Computed values

Crystal & Symmetry & System & observed & Method & Remark & Result \\
\hline
BiBr$_3$ & No. 12 & free-standing 2D crystal, layer number N = 1 & - & PBEsol+D3(BJ) & - & m$_e$* 0.50 m_e \\
Sn2Si3 & R3m & - & - & AM05 & - & average DOS within approximately ±0.4 eV of the Fermi level 0.050 states/eV per atom \\
ReCoB & - & (100)-cut slab, thickness of about 8 Å, with substitution of the outermost Co by Pt & - & LDA & - & WF 5.56 eV \\
Ag$_3$Cd(1 0 0) surface & No. 58 & t$_{film}$ = 5.0 Å & - & MACE-MPA-0 (machine-learned potential) & - & surface energy γ 0.64 J m-2 \\
PtCu(11$\bar{2}$0) surface & No. 187 & t$_{film}$ = 4.1 Å & - & PW91 & - & average DOS within approximately ±0.2 eV of the Fermi level 1.160 states/eV per atom \\
CaFeP$_2$O$_7$ & No. 2 & neutral O self-interstitial (O$_{i}$), 44-atom simulation cell & - & HSE06 & - & calculated largest energy gap near the Fermi level 1.391 eV; calculated energy gap between occupied and unoccupied states 1.391 eV; net spin magnetization integrated over the cell 18 μ_B; largest local magnetic moment (spin contribution) 4.073 μ_B \\
Ni$_3$Sn & No. 194 & - & - & LDA & - & average DOS within approximately ±0.4 eV of the Fermi level 0.831 states/eV per atom \\
PtCu3 & Pm-3m & (111) surface, 8.6 Å film & - & PBEsol & - & average DOS within approximately ±0.2 eV of the Fermi level 0.375 states/eV per atom \\
ordered Sn$_{0.5}$Si$_{0.5}$O$_2$(0 1 0) surface & No. 65 & t$_{film}$ = 9.7 Å & - & PBE & - & CBM depth below vacuum 5.59 eV \\
AlBNP & P3m1 & neutral H interstitial, 36-atom cell & - & PBE+D3(BJ) & - & largest displacement magnitude among host-lattice atoms 0.230 Å \\
Zr$_2$Al & No. 140 & - & - & LDA & - & average DOS within approximately ±0.4 eV of the Fermi level 1.127 states/eV per atom \\
ordered WS$_{1.5}$Te$_{0.5}$ & No. 31 & free-standing 2D crystal, thickness of 4 layers & - & PBE+D3(BJ) & - & average nearest-neighbor distance 2.458 Å; vertical distance between the top and bottom atoms 22.76 Å; mean interlayer distance 6.409 Å \\
LaAgPb$_5$ & No. 123 & Hf-for-La substitution (Hf$_{La}$), 1 in every 4 substituted & - & MACE-MPA-0 (machine-learned potential) & - & substitution energy E$_{sub}$ 2.77 eV \\
HfSnO$_4$ & No. 65 & neutral Sn vacancy (V$_{Sn}$), biaxially strained by +1.6% in the (100) plane (tetragonal {110}), cell of 24 atoms & - & LDA & - & calculated largest energy gap near the Fermi level 2.402 eV; calculated energy gap between occupied and unoccupied states 0.000 eV \\
Hf2GeSiO8 & I-4 & Ta substituting for Hf (site 1 of 2), 1 in 4 & - & PBE & - & net spin magnetization integrated over the cell 1 μ_B; largest local magnetic moment (spin contribution) 0.689 μ_B \\
Pb$_4$SnSe$_5$(11$\bar{2}$0) surface & No. 166 & t$_{film}$ = 8.7 Å & - & PBE & - & surface energy γ 0.23 J m-2 \\
wurtzite GaAs & - & - & GaAs (F-43m): volume = 22.59 Å³/atom (diffraction) & PBEsol & - & V/N 22.6 Å³ per atom \\
HfZrS3Se & Pm & sheet, 2 layers & - & PBE0@PBE & - & ionisation energy 6.83 eV \\
Sr6N2BiSb & Fm-3m & - & - & PBE & - & arithmetic mean of the Voigt and Reuss shear moduli 37.38 GPa; E$_{Hill}$ 87.70 GPa; frequency of the highest optical mode at Γ in the computed cell 367.3 cm-1; enthalpy of mixing ΔH$_{mix}$ from the Pm$\bar{3}$m end members Sr$_3$NSb and Sr$_3$NBi 0.682 meV/atom; Poisson's ratio (Hill) 0.173; longitudinal wave velocity of the polycrystalline aggregate 4.299 km s⁻¹ \\
hexagonal graphite (C) & - & free-standing 2D crystal, thickness of 4 layers & C (graphene, P63/mmc): work function = 4.5 eV (monolayer, UPS) & LAK & doubtful & WF 4.31 eV \\
ordered W$_{0.8}$Mo$_{0.2}$(1 0 0) surface & No. 12 & t$_{film}$ = 19.3 Å & - & PBEsol & - & surface energy γ 3.76 J m-2 \\
Os$_3$Sn$_{15}$O$_{14}$ & No. 8 & neutral O vacancy (V$_{O}$) (site 6 of 10), 32-atom simulation cell & - & HSE06@PBE & - & calculated largest energy gap near the Fermi level 2.120 eV; calculated energy gap between occupied and unoccupied states 2.120 eV \\
ZrSiTe & No. 129 & free-standing 2D crystal, thickness of 2 layers & - & HSE03 & - & calculated bandgap 0.00 eV \\
ordered ZrSe$_{1.5}$S$_{0.5}$ & No. 8 & free-standing 2D crystal, layer number N = 1 & - & PBE0@PBE & - & CBM depth below vacuum 4.52 eV \\